Calculated properties

We ran DFT (PBEsol) on a neutral Y-on-Sc antisite (Y_{Sc}) (site 2 of 3) in tetragonal yttrium scandium nitride (YSc₂N₃) in P4/mmm (48-atom cell, chemical potentials of the pure elements) and found that its defect formation energy is 0.44 eV.
We ran rev-vdW-DF2 on the (001) face of beta-InGaO₃ (5.9 Å thick) and found that its electron affinity χ is 6.15 eV.
When the (11-20) surface of Cd5S3Se2 in R3m (8.5 Å film) is calculated with DFT (PBE), the calculated band gap is 1.53 eV.
When a (100)-cut slab of niobium tungsten oxide (NbWO₄) (film thickness ca. 10 Å, Miller indices {110} referred to the underlying tetragonal lattice) is calculated with PBEsol+D3(BJ)-ATM+SOC, the calculated band gap is 0.00 eV.
When the (010) face of monoclinic YInB₂N₄ in Cm (5.8 Å thick) is calculated with DFT (PBEsol) (remark: doubtful: it includes the strain energy of another functional's geometry), the surface energy is 0.88 J/m^2.
We ran DFT (PBEsol) on trigonal silver aluminum sulfide (AgAlS₂) in P3m1 and found that its lattice constant a is 3.496 Å and its lattice constant c is 6.754 Å. Experiment gives it a = 3.5, c = 6.84 Å (diffraction).
When orthorhombic platinum nickel silicide (PtNiSi₂) in Pmc2₁ is calculated with r2SCAN meta-GGA, the average DOS within approximately ±0.2 eV of the Fermi level is 0.220 states/eV per atom.
We ran DFT (PBEsol) on Nb substituting for Ti in rock-salt TiN in Fm-3m (6.25% Nb) and found that its average DOS within approximately ±0.4 eV of the Fermi level is 0.393 states/eV per atom.
We ran GFN1-xTB (tight binding) on tetragonal ordered Sn₀.₂₅Ge₀.₇₅ in P4̄m2 and found that its Debye temperature from elastic wave velocities is 252.8 K.
When neutral H in an interstitial position (Hᵢ) in tetragonal Zr₂TaC₂N in I4/mmm (30-atom simulation cell) is calculated with MS2, the average DOS within approximately ±0.4 eV of the Fermi level is 0.258 states/eV per atom.
We ran DFT (PBEsol) on the (0001) face of hexagonal GdCl₃ (8.1 Å thick) and found that its maximum local spin moment is 6.781 μ_B.
When Co2SiO4 in Fd-3m is calculated with HSE03, the maximum local spin moment is 2.666 μ_B. Measurements on Co2SiO4 (Pnma) find an ordered moment of 3.35 μB (single crystal, for Co, Co2 site (4c), neutron diffraction).
We ran DFT (PBE) on a neutral native Ta interstitial (Taᵢ) in cubic tantalum ruthenium antimonide (TaRuSb) in F4̄3m (24-atom simulation cell) (remark: doubtful: the moment doesn't fit the electron count, so bands are partly filled on this k-mesh) and found that its cell spin magnetic moment is 1.222 μ_B and its maximum local spin moment is 0.344 μ_B.
When the (111) surface of vacancy-ordered double perovskite Rb2WCl6 in Fm-3m (11.4 Å film) is calculated with DFT (PBEsol), the surface energy is 0.08 J/m^2.
When the (11-20) surface of CdZn3O4 in P3m1 (5.0 Å film) is calculated with DFT (PBE), the valence band maximum below the vacuum level is 5.91 eV.
We ran PBE+D3(BJ) on In2SeS in P21/m and found that its lattice constant a is 4.404 Å, its b-axis lattice constant is 4.045 Å, its lattice constant c is 10.97 Å, its theoretical density is 5.791 g/cm³, its mean nearest-neighbour distance is 2.617 Å and its ∠(a, c) of the conventional cell is 91.11 degrees.
When the (001) face of cubic Si₂C in Fd3̄m (10.1 Å thick) is calculated with PET-OMAD-S (machine-learned potential), the surface energy is 0.91 J/m^2.
We ran DFT (PBE) on neutral Li in an interstitial position (Liᵢ) in B1 AgCl (32-site supercell, μ_Ag at the Ag-rich limit) (remark: doubtful: it includes the strain energy of another functional's geometry) and found that its defect formation energy is -0.69 eV.
We ran DFT (PBEsol) on tetragonal barium molybdenum sulfide (BaMoS₄) in I4₁/a and found that its E_form is -0.99 eV atom⁻¹.
When Li4Zn4As3P in P-43m is calculated with r2SCAN meta-GGA, the average electron effective mass is 0.29 m_0.
We ran DFT (PBEsol) on the (001) face of orthorhombic tungsten molybdenum silicide (W₂MoSi₆) in C222 (6.6 Å thick) and found that its work function φ is 4.36 eV.
When a neutral Fe-on-P antisite (Fe_{P}) in orthorhombic Li₂Fe₂PAs in Cmm2 ((110) biaxial strain ε = +1%, 24-atom cell, relative to the pure elements) is calculated with DFT (PBEsol), the defect formation energy is 4.07 eV.
When the (112̄0) face of hexagonal silver copper gallium oxide (AgCuGa₂O₄) in P6̄m2 (4.5 Å thick) is calculated with DFT (PBEsol), the mean nearest-neighbour distance is 1.870 Å, the film thickness measured between the outermost atomic centers is 3.078 Å and the shortest nearest-neighbor distance is 1.805 Å.
We ran PBE+D3(BJ) on α-TiNI in Pmmn and found that its lattice constant a is 3.501 Å, its b-axis lattice constant is 3.945 Å, its lattice constant c is 8.875 Å, its theoretical density is 5.115 g/cm³, its mean nearest-neighbour distance is 2.271 Å and its avg. interlayer spacing is 8.875 Å. When TiNI (Pmmn) is measured, a = 3.941, b = 3.515, c = 8.955 Å (on the paper's own axes).